DFT results

HSE06 run on Mg3N2 (R3m) finished: calculated VBM–CBM gap = 2.3 eV; vs experiment: Mg3N2 (anti-bixbyite, Ia-3): band gap 2.8 eV
r2SCAN run on La2SO10Se2 (C2/c, #15) finished: calculated VBM–CBM gap = 4.4 eV
HSE06 run on Ca4LaBiTa2O12 (R3) finished: calculated VBM–CBM gap = 4.3 eV
HSE06 run on Mg3Pb4Tl2Ge4S16 (I-42d, #122) finished: calculated VBM–CBM gap = 3.1 eV
r2SCAN run on Ca3CdO8 (R-3, #148) finished: calculated VBM–CBM gap = 3.4 eV
DD-RSH-CAM with spin-orbit coupling run on Be7GeN6 (C222) finished: calculated VBM–CBM gap = 5.3 eV
r2SCAN+rVV10 run on Cu2Se (P43212) finished: calculated VBM–CBM gap = 0.6 eV; vs experiment: Cu2Se (phase not stated): band gap 1.4 eV (300 K, indirect)
HSE06 run on NiPS3 (C2/m, #12) finished: calculated VBM–CBM gap = 2.9 eV; vs experiment: band gap 1.6 eV
HSE06 run on YLa3O6 (Ia-3, #206) finished: calculated VBM–CBM gap = 4.5 eV
HSE06 run on BiNaSe2 (R-3m, #166) finished: calculated VBM–CBM gap = 1.7 eV
r2SCAN run on BaPbLa2Ga2O8 (P21) finished: calculated VBM–CBM gap = 4.0 eV
TASK run on ZnSiN2 (I-42d) finished: calculated VBM–CBM gap = 4.4 eV